Within GGA-PBE, Ni4ZnO5 (Immm, No. 71) is found to have a lattice constant a of 3.009 Å, a lattice constant b of 4.239 Å, a lattice constant c of 15.02 Å, a density of 6.592 g/cm³, a mean distance to the nearest neighbour of 2.098 Å and a shortest distance from Ni to its first shell of neighbours of 2.091 Å.
Within GGA-PBEsol, MgSnN2 (R3m, No. 160) is found to have a lattice constant a of 3.405 Å, a lattice constant c of 16.81 Å, a density of 5.048 g/cm³, a mean distance to the nearest neighbour of 2.047 Å, a shortest distance from Mg to its first shell of neighbours of 2.064 Å and a longest distance from Mg to its first shell of neighbours of 2.141 Å.
Within GGA-PBEsol, Al2NP (R3m, No. 160) ((0001) plane strained biaxially by -3%) is found to have a lattice constant a of 3.342 Å, a lattice constant c of 17.77 Å, a density of 2.867 g/cm³, a mean distance to the nearest neighbour of 2.011 Å, a shortest distance from Al to its first shell of neighbours of 1.897 Å and a longest distance from Al to its first shell of neighbours of 2.000 Å.
Within PBE+D3(BJ), ordered Zr0.5Ti0.5Se2 (P2/m, No. 10) ((100) plane strained biaxially by +3%) is found to have a lattice constant a of 5.842 Å, a lattice constant b of 3.721 Å, a lattice constant c of 6.453 Å, a density of 5.385 g/cm³, a mean distance to the nearest neighbour of 2.606 Å and a shortest distance from Zr to its first shell of neighbours of 2.685 Å.
Pb2BiVO6 (P4/mmm, No. 123) was studied in GGA-PBEsol (remark: not the ground state), where its lattice constant a equals 4.159 Å, its lattice constant c equals 8.118 Å, its density equals 9.108 g/cm³ and its mean distance to the nearest neighbour equals 2.118 Å.
covellite CuS (P6_3/mmc, No. 194) (uniaxial strain ∥ [0001]: +2.4%) was studied in GGA-PBE, where its lattice constant a equals 3.798 Å, its lattice constant c equals 16.89 Å, its density equals 4.513 g/cm³, its mean distance to the nearest neighbour equals 2.212 Å, its shortest distance from S to its first shell of neighbours equals 2.125 Å and its longest distance from S to its first shell of neighbours equals 2.410 Å. In the lab, unstrained CuS (covellite, P63/mmc) shows a = 3.792, c = 16.34 Å (298 K, X-ray diffraction) and a density of 4.7 g/cm³ (specific gravity of mineral).
Sn3GeO4 (C2/m) was studied in rev-vdW-DF2, where its lattice constant a equals 24.18 Å, its lattice constant b equals 4.518 Å, its lattice constant c equals 5.231 Å, its density equals 5.842 g/cm³, its mean distance to the nearest neighbour equals 2.078 Å and its β of the conventional cell equals 101.4 °.
Ta2O5 (I4/mmm) was studied in GGA-PBE, where its lattice constant a equals 5.274 Å, its lattice constant c equals 9.593 Å, its density equals 5.500 g/cm³, its mean distance to the nearest neighbour equals 1.915 Å, its shortest distance from O to its first shell of neighbours equals 1.893 Å and its longest distance from O to its first shell of neighbours equals 1.932 Å. In experiments on Ta2O5 (phase not stated), the density is 8.2 g/cm³ (printed as specific gravity).
Within GGA-PBE, ordered CdSe0.5Te0.5 (R3m, No. 160) ((0001) plane strained biaxially by -1%) is found to have a lattice constant a of 4.487 Å, a lattice constant c of 22.38 Å, a density of 5.507 g/cm³, a mean distance to the nearest neighbour of 2.721 Å, a shortest distance from Cd to its first shell of neighbours of 2.676 Å and a longest distance from Cd to its first shell of neighbours of 2.859 Å.
H2ZnSO5 (P-1, No. 2) ((100) plane strained biaxially by -2.4%) was studied in r²SCAN, where its lattice constant a equals 5.190 Å, its lattice constant b equals 5.009 Å, its lattice constant c equals 7.308 Å, its density equals 3.506 g/cm³, its mean distance to the nearest neighbour equals 1.373 Å and its shortest distance from Zn to its first shell of neighbours equals 2.022 Å. In the lab, unstrained H2ZnSO5 (C2/c) shows a density of 3.28 g/cm³ (288 K).
Within GGA-PBE, InGa2AlO6 (R3, No. 146) ((0001) plane strained biaxially by +0.75%) is found to have a lattice constant a of 5.162 Å, a lattice constant c of 13.70 Å, a density of 5.945 g/cm³, a mean distance to the nearest neighbour of 1.958 Å, a shortest distance from Al to its first shell of neighbours of 1.897 Å and a longest distance from Al to its first shell of neighbours of 2.021 Å.
Within GGA-PBE, LaAgBiSb (P4/nmm, No. 129) is found to have a lattice constant a of 4.530 Å, a lattice constant c of 10.88 Å, a density of 8.588 g/cm³ and a mean distance to the nearest neighbour of 3.091 Å.
Pb2ZrTiO6 (P4mm, No. 99) was studied in r²SCAN, where its lattice constant a equals 4.011 Å, its density equals 7.893 g/cm³ and its mean distance to the nearest neighbour equals 2.070 Å.
Sr2HfTiO6 (Pmm2, No. 25) (uniaxial strain ∥ [010]: +2%) was studied in GGA-PBEsol, where its lattice constant a equals 3.994 Å, its lattice constant b equals 8.091 Å, its lattice constant c equals 4.036 Å, its density equals 6.335 g/cm³, its mean distance to the nearest neighbour equals 2.095 Å and its shortest distance from O to its first shell of neighbours equals 1.845 Å.
Na5InSe2S2 (P2_1, No. 4) was studied in GGA-PBEsol, where its lattice constant a equals 6.813 Å, its lattice constant b equals 9.098 Å, its lattice constant c equals 7.898 Å, its density equals 3.065 g/cm³, its mean distance to the nearest neighbour equals 2.662 Å and its β of the conventional cell equals 90.11 °.
B2 GdAu (under 4 GPa) was studied in GGA-PBE, where its lattice constant a equals 3.585 Å, its density equals 12.77 g/cm³, its mean distance to the nearest neighbour equals 3.105 Å and its mean distance from the Au site to its 8 nearest neighbours equals 3.105 Å. In the lab, GdAu (Pm-3m) at ambient pressure shows a = 3.601 Å (diffraction).
Within r²SCAN, ZrGeSiO6 (P2) (at 10 GPa) is found to have a lattice constant a of 5.097 Å, a lattice constant b of 6.123 Å, a lattice constant c of 5.401 Å, a density of 3.241 g/cm³, a mean distance to the nearest neighbour of 1.662 Å and a shortest distance from O to its first shell of neighbours of 1.583 Å.
A sheet of HfVS4 was studied in GGA-PBE, where its lattice constant a equals 3.455 Å, its lattice constant b equals 6.001 Å, its mean distance to the nearest neighbour equals 2.430 Å, its height between the outermost atoms equals 2.954 Å, its shortest distance from Hf to its first shell of neighbours equals 2.518 Å and its longest distance from Hf to its first shell of neighbours equals 2.529 Å.
HfVN2 (P4/mmm, No. 123) (spin-paired calculation) was studied in GGA-PBEsol, where its lattice constant a equals 3.060 Å, its lattice constant c equals 4.316 Å, its density equals 10.58 g/cm³ and its mean distance to the nearest neighbour equals 2.158 Å.
Within r2SCAN+rVV10, 1T-TiS2 (P-3m1, No. 164) ((0001) plane strained biaxially by -1%) is found to have a lattice constant a of 3.378 Å, a lattice constant c of 5.753 Å, a density of 3.271 g/cm³, a mean distance to the nearest neighbour of 2.412 Å, a shortest distance from S to its first shell of neighbours of 2.412 Å and a longest distance from S to its first shell of neighbours of 2.412 Å. Experiment gives unstrained TiS2 (CdI2 type, P-3m1) a = 3.407, c = 5.695 Å (single crystal, X-ray diffraction). Experiment gives unstrained TiS2 (P-3m1) a density of 3.22 g/cm³ (293 K).
B2 ScAg (Pm-3m, No. 221) was studied in GGA-PBE, where its lattice constant a equals 3.438 Å, its density equals 6.243 g/cm³ and its mean distance to the nearest neighbour equals 2.978 Å. When ScAg (Pm-3m) is measured, a = 3.412 Å (CsCl type, 298 K).
SiO2 (I4/mmm, No. 139) was studied in r²SCAN, where its lattice constant a equals 8.941 Å, its lattice constant c equals 5.233 Å, its density equals 1.908 g/cm³, its mean distance to the nearest neighbour equals 1.603 Å, its shortest distance from O to its first shell of neighbours equals 1.601 Å and its longest distance from O to its first shell of neighbours equals 1.608 Å. In experiments on SiO2 (amorphous, fused quartz), the density is 2200 kg/m³, or 2.2 g/cm³ (298 K).
Within DFT-LDA, Hf2ZrCN2 (Imm2) (+2% biaxial strain in the (001) plane) is found to have a lattice constant a of 3.266 Å, a lattice constant b of 4.610 Å, a lattice constant c of 9.506 Å, a density of 11.33 g/cm³, a mean distance to the nearest neighbour of 2.255 Å and a shortest distance from Zr to its first shell of neighbours of 2.286 Å.
ordered SnS1.5Se0.5 (P3m1, No. 156) was studied in PBE+D3(BJ), where its lattice constant a equals 3.706 Å, its lattice constant c equals 11.70 Å, its density equals 4.923 g/cm³ and its mean distance to the nearest neighbour equals 2.609 Å.
Within DFT-LDA, BaMg2Bi2 (P-3m1) (+2.4% uniaxial strain along [0001]) is found to have a lattice constant a of 4.786 Å, a lattice constant c of 8.299 Å, a density of 6.092 g/cm³, a mean distance to the nearest neighbour of 3.043 Å, a shortest distance from Bi to its first shell of neighbours of 2.921 Å and a longest distance from Bi to its first shell of neighbours of 2.961 Å. In the lab, unstrained BaMg2Bi2 (Al2CaSi2 type, P-3m1) shows a = 4.86, c = 8.22 Å (X-ray diffraction) and a density of 5.95 g/cm³ (X-ray density).
Nb4VSe8 (P63/mmc) (at 8 GPa) was studied in r²SCAN, where its lattice constant a equals 6.810 Å, its lattice constant c equals 12.31 Å, its density equals 7.080 g/cm³, its mean distance to the nearest neighbour equals 2.507 Å, its shortest distance from Se to its first shell of neighbours equals 2.464 Å and its longest distance from Se to its first shell of neighbours equals 2.587 Å. In experiments on Nb4VSe8 (Co1/4NbSe2 type, P63/mmc) at ambient pressure, c = 12.66 Å (powder).
VO (R-3m) was studied in GGA-PBE, where its lattice constant a equals 3.194 Å, its lattice constant c equals 6.555 Å, its density equals 5.759 g/cm³ and its mean distance to the nearest neighbour equals 2.143 Å. In the lab, VO (rock-salt, Fm-3m) shows a density of 5.758 g/cm³ (287 K).
Within GGA-PBEsol, PbGa2O4 (Cc, No. 9) is found to have a lattice constant a of 5.253 Å, a lattice constant b of 9.367 Å, a lattice constant c of 8.564 Å, a density of 6.473 g/cm³, a mean distance to the nearest neighbour of 1.905 Å and a β of the conventional cell of 90.00 °.
PrCoCd4 (Pmma, No. 51) was studied in GGA-PBE, where its lattice constant a equals 8.411 Å, its lattice constant b equals 4.357 Å and its lattice constant c equals 7.271 Å.
ZnSnO3 (R32, No. 155) ((0001) plane strained biaxially by +2%) was studied in GGA-PBEsol, where its lattice constant a equals 5.383 Å, its lattice constant c equals 13.97 Å, its density equals 6.593 g/cm³, its mean distance to the nearest neighbour equals 2.052 Å, its shortest distance from Sn to its first shell of neighbours equals 2.054 Å and its longest distance from Sn to its first shell of neighbours equals 2.155 Å.
NiAg2Cu4 (I4mm, No. 107) ((001) plane strained biaxially by -3%) was studied in GGA-PBEsol, where its lattice constant a equals 2.679 Å, its lattice constant c equals 24.60 Å, its density equals 9.948 g/cm³, its mean distance to the nearest neighbour equals 2.517 Å, its shortest distance from Ni to its first shell of neighbours equals 2.435 Å and its longest distance from Ni to its first shell of neighbours equals 2.435 Å.
Zr2TiGeO8 (Cm) (-1.2% biaxial strain in the (010) plane) was studied in r²SCAN, where its lattice constant a equals 11.61 Å, its lattice constant b equals 3.914 Å, its lattice constant c equals 7.307 Å, its density equals 4.615 g/cm³, its mean distance to the nearest neighbour equals 1.878 Å and its shortest distance from Zr to its first shell of neighbours equals 1.951 Å.